DFT results

We ran r2SCAN+rVV10 on CuB11S12O54 (space group P1) (remark: the magnetic order is undecided) and found that its maximum local magnetic moment is 0.91 Bohr magnetons, its spontaneous magnetization is 0.03 T and its FM stabilisation energy against the most favourable competing order is 0.0 meV per magnetic atom.
We ran vdW-DF-cx on PtTe (space group R-3m) and found that its theoretical density is 11.86 g/cm3, its energy above the lowest-energy combination of other phases is -1 meV/atom and its total DOS at the Fermi energy is 0.48 per eV per atom.
When Mg<sub>2</sub>Si<sub>2</sub>SbP<sub>3</sub> (space group C2) is calculated with HSE06, the theoretical smallest direct gap is 1.60 eV, the theoretical E<sub>g</sub> (with SOC) is 1.57 eV, the theoretical density is 2.92 g/cm3 and the energy above the lowest-energy combination of other phases is 62 meV/atom.
When Cd<sub>2</sub>ZnSe<sub>3</sub> (space group Cmc2<sub>1</sub>) is calculated with r²SCAN, the magnetization M is 0.00 μB per atom.
We ran r2SCANh on half-Heusler TiPtSn (space group F-43m) and found that its magnetization M is 0.00 μB per atom.
We ran HSE06 on 3R-copper indium oxide and found that its theoretical smallest direct gap is 2.64 eV.
We ran HSE06 on Ta3Pd3Te14 (space group P21/m) and found that its theoretical band gap is 0.00 eV. Experiment gives it a band gap of 0 eV (monoclinic layered, PdTe2 chains, metallic, no gap).
When Mn<sub>13</sub>Al<sub>4</sub>Sb<sub>2</sub>Si<sub>2</sub>O<sub>28</sub> (space group C2/m) is calculated with r2SCAN+U (remark: the magnetic order is undecided), the magnetization M is 0.10 μB per atom.
We ran r²SCAN on the LaPtSi<sub>2</sub> (101) surface (space group Cmcm) and found that its γ<sub>surf</sub> is 1.33 J/m².
When ScInO<sub>3</sub> (space group R3c) is calculated with HSE06, the formation energy is -2.64 eV/atom.
When MnGeN<sub>2</sub> (manganese germanium nitride) (space group Pna2<sub>1</sub>) is calculated with r²SCAN, the magnetization M is 0.00 μB per atom.
We ran r2SCAN+rVV10 on Ac<sub>4</sub>InTe<sub>3</sub> (space group Pm-3m) and found that its modulus of elasticity in shear is 27 GPa and its Young's modulus is 68 GPa.
We ran r²SCAN on ZrTaSi (space group I4/mmm) and found that its formation energy is -0.76 eV/atom.
We ran r²SCAN on LaGaTeO6 (space group P-31c) and found that its theoretical density is 5.96 g/cm3 and its atomisation energy per atom is 5.14 eV/atom.
When Sc<sub>2</sub>SiTe (space group I4<sub>1</sub>/amd) is calculated with r²SCAN, the theoretical density is 4.39 g/cm3, the energy above the lowest-energy combination of other phases is 102 meV/atom, the atomisation energy per atom is 4.76 eV/atom and the total DOS at the Fermi energy is 0.15 per eV per atom.
When Co<sub>5</sub>Al<sub>6</sub> (space group Immm) is calculated with r²SCAN, the theoretical density is 5.65 g/cm3, the energy above the lowest-energy combination of other phases is 47 meV/atom, the atomisation energy per atom is 4.57 eV/atom and the total DOS at the Fermi energy is 0.31 per eV per atom.
When Sr<sub>3</sub>CaMn<sub>2</sub>O<sub>8</sub> (space group P4mm) is calculated with r²SCAN, the modulus of elasticity in shear is 87 GPa and the Young's modulus is 216 GPa.
When the MnRuAs<sub>2</sub> (011) surface (space group Pmn2<sub>1</sub>) is calculated with r²SCAN (remark: on the first side of (011), O next to Mn, H to As), the kinetic barrier to dissociation of surface-bound H<sub>2</sub>O with the r2SCAN meta-GGA is 0.76 eV, the r2SCAN H<sub>2</sub>O(g) dissociative chemisorption barrier is 0.18 eV and the E<sub>TS</sub> for H<sub>2</sub>O dissociation in r2SCAN is 0.178 eV.
We ran r²SCAN on Zn2SnSiN4 (space group Pmn21) and found that its theoretical density is 5.90 g/cm3, its energy above the lowest-energy combination of other phases is 21 meV/atom and its atomisation energy per atom is 4.26 eV/atom.
We ran r²SCAN on ScHf (space group Pmma) and found that its incompressibility is 79 GPa.
When the AlB<sub>31</sub>N<sub>32</sub> (010) surface (space group Imm2) is calculated with r2SCAN+rVV10, the γ<sub>surf</sub> is 0.18 J/m².
When Sr<sub>2</sub>SnSe<sub>4</sub> (space group Ama2) is calculated with r2SCAN+rVV10, the magnetization M is 0.00 μB per atom.
We ran r²SCAN on alpha-Sr<sub>2</sub>GeN<sub>2</sub> and found that its modulus of elasticity in shear is 40 GPa and its Young's modulus is 101 GPa.
When LiTl<sub>3</sub>O<sub>2</sub> (space group C2/m) is calculated with r²SCAN, the formation energy is -0.98 eV/atom.